We ran r²SCAN on antifluorite magnesium stannide and found that its volume is 25.8 Å³/atom. As measured, it has a volume of 25.80 Å³/atom (diffraction).